DFT results

Task: estimate the hybrid DFT (HSE06) result for Ga₂InP₂Sb (space group Imm2).
Answer: lattice parameter a 4.092 Å, b lattice parameter 4.130 Å, unit cell dimension c 17.57 Å, calculated density 4.898 g/cm³, mean nearest-neighbour distance 2.473 Å and shortest center-to-vertex distance in the Ga coordination polyhedron 2.418 Å

As measured, MgF2 (sellaite, P42/mnm) at ambient pressure has a density of 3.148 g/cm³.
Q: What does DFT (r2SCAN) give for MgF2 (space group Pa-3) (at 2 GPa)?
A: The lattice parameter a is 4.892 Å, the calculated density is 3.536 g/cm³, the mean nearest-neighbour distance is 1.998 Å, the shortest center-to-vertex distance in the Mg coordination polyhedron is 1.998 Å, the d_max from Mg to its first coordination shell is 1.998 Å and the relative volume variation is -1.592 %.

As measured, InPd2Mn (Fm-3m) at ambient pressure has a = 6.373 Å (polycrystal, X-ray diffraction).
Task: estimate the DFT (r2SCAN) result for Heusler InPd₂Mn (at a pressure of 5 GPa).
Answer: lattice parameter a 6.305 Å, calculated density 10.14 g/cm³, mean nearest-neighbour distance 2.730 Å, shortest center-to-vertex distance in the Pd coordination polyhedron 2.730 Å, d_max from Pd to its first coordination shell 2.730 Å and relative volume variation -3.313 %

Task: estimate the hybrid DFT (HSE06) result for Hf2NbV5S12 (space group P1) (+2.4% biaxial strain in the (001) plane).
Answer: lattice parameter a 7.769 Å, b lattice parameter 7.778 Å, unit cell dimension c 7.626 Å, calculated density 4.404 g/cm³, mean nearest-neighbour distance 2.349 Å and shortest center-to-vertex distance in the Nb coordination polyhedron 2.376 Å

Q: What does DFT (r2SCAN) give for GaAl4N5 (space group I4/m)?
A: The lattice parameter a is 6.446 Å, the unit cell dimension c is 4.073 Å, the calculated density is 4.860 g/cm³, the mean nearest-neighbour distance is 2.010 Å, the shortest center-to-vertex distance in the N coordination polyhedron is 2.003 Å and the d_max from N to its first coordination shell is 2.081 Å.

Experiment gives unstrained AlAsO4 (trigonal, P3121) a density of 3.36 g/cm³ (293 K, X-ray density).
Q: What does hybrid DFT (HSE06) give for AlAsO4 (space group I-4) (+1% biaxial strain in the (001) plane)?
A: The lattice parameter a is 5.213 Å, the unit cell dimension c is 7.554 Å, the calculated density is 2.684 g/cm³, the mean nearest-neighbour distance is 1.687 Å, the d_max from O to its first coordination shell is 1.746 Å and the (001) out-of-plane strain is -0.654 %.

Task: estimate the DFT (r2SCAN) result for Sn5Ge3Si2 (space group R3m).
Answer: lattice parameter a 4.295 Å, unit cell dimension c 53.17 Å, calculated density 5.089 g/cm³ and mean nearest-neighbour distance 2.589 Å

In the lab, SnS (Pnma) shows a = 11.19, b = 3.98, c = 4.33 Å (295 K, synchrotron powder XRD, on the paper's own axes). In the lab, unstrained SnS (orthorhombic, Pnma) shows a density of 5.2 g/cm³.
Q: What does DFT (r2SCAN) give for alpha-tin monosulfide (-1.5% isotropic strain within the (001) plane)?
A: The lattice parameter a is 11.18 Å, the b lattice parameter is 3.896 Å, the unit cell dimension c is 4.649 Å, the calculated density is 4.948 g/cm³, the mean nearest-neighbour distance is 2.626 Å and the shortest center-to-vertex distance in the Sn coordination polyhedron is 2.626 Å.

Q: What does DFT (r2SCAN) give for SnNiNb (space group P6₃/mmc)?
A: The lattice parameter a is 4.403 Å, the unit cell dimension c is 5.824 Å, the calculated density is 9.181 g/cm³ and the mean nearest-neighbour distance is 2.665 Å.

Task: estimate the hybrid DFT (HSE06) result for LaSr₂NaS₄ (space group P2/m).
Answer: lattice parameter a 7.224 Å, b lattice parameter 4.242 Å, unit cell dimension c 7.260 Å, calculated density 3.667 g/cm³, mean nearest-neighbour distance 2.921 Å and lattice angle β of the conventional cell 108.7 deg

Q: What does hybrid DFT (HSE06) give for Cd₂Ge₂P₃As (space group C2)?
A: The lattice parameter a is 12.37 Å, the b lattice parameter is 5.797 Å, the unit cell dimension c is 5.836 Å, the calculated density is 4.821 g/cm³, the mean nearest-neighbour distance is 2.406 Å and the lattice angle β of the conventional cell is 117.7 deg.

Q: What does hybrid DFT (HSE06) give for Na₃Cl₂Br (space group P-3m1)?
A: The lattice parameter a is 4.073 Å, the unit cell dimension c is 9.976 Å, the calculated density is 2.547 g/cm³ and the mean nearest-neighbour distance is 2.864 Å.

Q: What does DFT (r2SCAN) give for Pt₂TaMg (space group P4/mmm)?
A: The lattice parameter a is 2.877 Å, the unit cell dimension c is 7.647 Å, the calculated density is 15.62 g/cm³, the mean nearest-neighbour distance is 2.786 Å and the average distance between Ta and its 12 nearest neighbours is 2.829 Å.

Experimentally, PtSi (Pnma) has a = 5.61, b = 3.6, c = 5.95 Å (powder, X-ray diffraction, on the paper's own axes). Experimentally, unstrained PtSi (orthorhombic, Pnma) has a density of 12.4 g/cm³ (298 K).
Task: estimate the DFT (PBEsol) result for MnP-type platinum silicide (+1.5% isotropic strain within the (100) plane).
Answer: lattice parameter a 5.508 Å, b lattice parameter 3.661 Å, unit cell dimension c 6.002 Å, calculated density 12.25 g/cm³, mean nearest-neighbour distance 2.418 Å and shortest center-to-vertex distance in the Pt coordination polyhedron 2.418 Å

Q: What does DFT (r2SCAN) give for Ga₂Ag₃Ca (space group Cmmm)?
A: The lattice parameter a is 5.301 Å, the b lattice parameter is 9.751 Å, the unit cell dimension c is 4.519 Å, the calculated density is 7.154 g/cm³, the mean nearest-neighbour distance is 2.776 Å and the shortest center-to-vertex distance in the Ag coordination polyhedron is 2.715 Å.

In the lab, Mg2Si (fluorite, Fm-3m) shows a density of 1.95 g/cm³ (calculated from lattice constant).
Q: What does DFT (r2SCAN) give for magnesium silicide (space group P4/nmm)?
A: The lattice parameter a is 4.160 Å, the unit cell dimension c is 6.870 Å, the calculated density is 2.143 g/cm³ and the mean nearest-neighbour distance is 2.682 Å.

Q: What does DFT (r2SCAN) give for ZnAgMg (space group P-6m2)?
A: The lattice parameter a is 4.498 Å, the unit cell dimension c is 2.969 Å, the calculated density is 6.308 g/cm³ and the mean nearest-neighbour distance is 2.721 Å.

Q: What does r2SCAN+D3(BJ) give for AlSeCl₇ (space group P1) (at a pressure of 2 GPa)?
A: The lattice parameter a is 6.065 Å, the b lattice parameter is 7.891 Å, the unit cell dimension c is 9.322 Å, the calculated density is 2.723 g/cm³, the mean nearest-neighbour distance is 2.141 Å and the shortest center-to-vertex distance in the Se coordination polyhedron is 2.150 Å.

Q: What does DFT (r2SCAN) give for Hg₃MgS₂Te₂ (space group Pm) (+1.6% isotropic strain within the (001) plane)?
A: The lattice parameter a is 7.305 Å, the b lattice parameter is 4.478 Å, the unit cell dimension c is 7.409 Å, the calculated density is 6.478 g/cm³, the mean nearest-neighbour distance is 2.584 Å and the shortest center-to-vertex distance in the Mg coordination polyhedron is 2.425 Å.

As measured, unstrained Cu2ZnSnSe4 (tetragonal, I-4) has a = 5.688 Å and a density of 5.689 g/cm³.
Task: estimate the DFT (r2SCAN) result for kesterite-type CZTSe (+1% isotropic strain within the (001) plane).
Answer: lattice parameter a 5.756 Å, unit cell dimension c 11.24 Å, calculated density 5.591 g/cm³, mean nearest-neighbour distance 2.447 Å, shortest center-to-vertex distance in the Cu coordination polyhedron 2.418 Å and d_max from Cu to its first coordination shell 2.424 Å

Q: What does DFT (r2SCAN) give for Ti₅Cd (space group P-6m2) (at a pressure of 10 GPa)?
A: The lattice parameter a is 2.876 Å, the unit cell dimension c is 13.83 Å, the calculated density is 5.897 g/cm³, the mean nearest-neighbour distance is 2.778 Å and the mean distance d_avg of the 12 nearest atoms from the Cd site is 2.920 Å.

Q: What does DFT (r2SCAN) give for GaK₄Br₅ (space group I4) (+1% isotropic strain within the (001) plane)?
A: The lattice parameter a is 10.45 Å, the unit cell dimension c is 6.566 Å, the calculated density is 2.896 g/cm³, the mean nearest-neighbour distance is 3.172 Å, the shortest center-to-vertex distance in the Ga coordination polyhedron is 2.776 Å and the d_max from Ga to its first coordination shell is 3.263 Å.

Q: What does DFT (r2SCAN) give for Ca₆Se₃O₂ (space group C2/m)?
A: The lattice parameter a is 6.594 Å, the b lattice parameter is 11.83 Å, the unit cell dimension c is 6.697 Å, the calculated density is 3.386 g/cm³, the mean nearest-neighbour distance is 2.592 Å and the lattice angle β of the conventional cell is 107.0 deg.

Q: What does DFT (r2SCAN) give for Mg2Zn3S4Se (space group I-4m2)?
A: The lattice parameter a is 3.916 Å, the unit cell dimension c is 27.90 Å, the calculated density is 3.509 g/cm³ and the mean nearest-neighbour distance is 2.388 Å.

Q: What does rVV10 give for CrCo₂S₄ (space group P-42m)?
A: The lattice parameter a is 5.191 Å, the unit cell dimension c is 4.934 Å, the calculated density is 3.723 g/cm³ and the mean nearest-neighbour distance is 2.167 Å.

Task: estimate the DFT (r2SCAN) result for MgCu2GeTe4 (space group I-42m) (+1.5% biaxial strain in the (001) plane).
Answer: lattice parameter a 6.260 Å, unit cell dimension c 11.75 Å, calculated density 5.299 g/cm³, mean nearest-neighbour distance 2.623 Å, shortest center-to-vertex distance in the Te coordination polyhedron 2.585 Å and d_max from Te to its first coordination shell 2.827 Å

Task: estimate the r2SCAN+rVV10 result for MgSbO₂F (space group P2₁/m) (+2% [001] uniaxial strain).
Answer: lattice parameter a 4.651 Å, b lattice parameter 3.854 Å, unit cell dimension c 7.333 Å, calculated density 4.980 g/cm³, mean nearest-neighbour distance 1.970 Å and shortest center-to-vertex distance in the Mg coordination polyhedron 1.883 Å

Measurements on SiS2 (orthorhombic, Ibam) find a density of 2.02 g/cm³.
Task: estimate the HSE06+D3 result for CdI2-type SiS2 (space group P-3m1).
Answer: lattice parameter a 3.257 Å, unit cell dimension c 5.969 Å, calculated density 2.792 g/cm³, mean nearest-neighbour distance 2.288 Å, shortest center-to-vertex distance in the S coordination polyhedron 2.288 Å and d_max from S to its first coordination shell 2.288 Å

Q: What does DFT (r2SCAN) give for Na₃H₂At (space group I4/mmm) (+2% isotropic strain within the (001) plane)?
A: The lattice parameter a is 4.675 Å, the unit cell dimension c is 11.98 Å, the calculated density is 3.564 g/cm³, the mean nearest-neighbour distance is 2.512 Å, the shortest center-to-vertex distance in the At coordination polyhedron is 3.306 Å and the d_max from At to its first coordination shell is 3.306 Å.

Task: estimate the DFT (r2SCAN) result for ScRhAu2 (space group P4/mmm).
Answer: lattice parameter a 3.956 Å, unit cell dimension c 4.225 Å, calculated density 13.60 g/cm³ and mean nearest-neighbour distance 2.798 Å

Q: What does r2SCAN+D3(BJ) give for Pt₃SnS₆Se₂ (space group P3m1)?
A: The lattice parameter a is 3.617 Å, the unit cell dimension c is 21.57 Å, the calculated density is 7.161 g/cm³ and the mean nearest-neighbour distance is 2.458 Å.

Q: What does DFT (r2SCAN) give for YLa₂Mg (space group P4mm) (+0.8% isotropic strain within the (001) plane)?
A: The lattice parameter a is 3.809 Å, the unit cell dimension c is 9.086 Å, the calculated density is 4.925 g/cm³, the mean nearest-neighbour distance is 3.425 Å, the shortest center-to-vertex distance in the Y coordination polyhedron is 3.289 Å and the d_max from Y to its first coordination shell is 3.809 Å.